DFT results

We ran LDA on manganese distannide (I4/mcm) and found that its cell parameter a is 6.409 Å and its cell parameter along the c axis is 5.274 Å. In the lab, it shows a = 6.659, c = 5.447 Å (C16). We ran LDA on tetragonal CsAuBr3 perovskite (I4/mmm) and found that its formation enthalpy is -0.90 eV per atom. When rock-salt BaO (Fm-3m) (on the r2SCAN structure) is calculated with RPA, the formation enthalpy is -2.81 eV per atom. Experimentally, it has a formation enthalpy of -553.5 kJ/mol. We ran r2SCAN+D3 on YCu (Pm-3m) and found that its formation enthalpy is -0.20 eV per atom. Experiment gives YCu (Pm-3m) a formation enthalpy of -39 kJ/mol. When cubic perovskite strontium metagermanate is calculated with r2SCAN0, the calculated band gap is 3.58 eV. Measurements on it find a band gap of 2.7 eV (cubic perovskite). When BaGa₂Ge₂O₈ (P2₁/c) is calculated with r2SCAN+D3, the cell parameter a is 8.796 Å, the b is 9.919 Å, the cell parameter along the c axis is 9.282 Å and the ∠(a, c) is 90.28 deg. When spinel CdCr2O4 (Fd-3m) is calculated with PBEsol, harmonic, on the crystal relaxed again in that, the maximum Gamma-point phonon wavenumber with the LO-TO correction is 667 cm^-1. When niobium triselenide (P2₁/m) is calculated with optB86b-vdW, the mean atomic volume is 21.6 Å3/atom. In experiments on it, the volume is 21.30 Å³/atom (diffraction).